Calculations on Fe1 Ni4 [I4/m, no. 87] with phonons alone in PBEsol, with the spins held in order, at 300 K yield an electron-phonon resistivity ρ_e-ph at T = 300 K of 2.26 μΩ·cm and a phonon-limited electron MFP at 300 K of 67.1 nm. When Fe1 Ni4 (fcc solid solution, Fm-3m) is measured, the resistivity is 14.5 μΩ cm (295 K).
With r2SCAN, we obtain for Ga5 Lu1 Nd2 O12 [I4₁22, no. 98] (remark: 4f levels left out) a calculated band-gap energy of 3.90 eV.
Calculations on YPd3Se4 [Pm-3n] with r2SCAN yield a magnetic moment per atom of 0.00 μB/atom.
With G0W0 with spin-orbit coupling, we obtain for tin diselenide (SnSe₂) [P4₂/nmc, no. 137] a calculated band-gap energy of 1.32 eV. Measurements on SnSe2 (CdI2 type, P-3m1) find a band gap of 1.03 eV (single crystal, 77 K, indirect, forbidden transitions, phonon energy ignored, optical absorption edge).
With r2SCAN+U+rVV10, we obtain for the (0001) surface plane of Cl6 Mn1 Ni2 [P3̄m1, no. 164] a surface energy σ of 0.12 J/m2.
With Meep, on r2SCAN with the gap of HSE06, we obtain for gallium vanadate (GaVO₄) [P2/c, no. 13] (gap: HSE06, wavelength: 193, period: 100, width: 30, height: 150) a polarization extinction ratio (PER) of the wire grid at 193 nm of 51.9 dB and a wire-grid polarizer transmittance at 193 nm of 28 %.
Calculations on Mn1 O3 Ra1 [P6₃/mmc, no. 194] (temperature: 300) with r2SCAN yield a τ_4ph⁻¹/τ_tot⁻¹ for heat-carrying modes (r2SCAN-BTE, T = 300 K) of 14.4 % and a phonon mean free path at which the normalized cumulative κ_L reaches 0.5 (BTE with r2SCAN, T = 300 K) of 42.2 nm.
With r2SCAN+D4, we obtain for Hg3 O2 [R32, no. 155] a volume per atom of 19.0 Å^3/atom.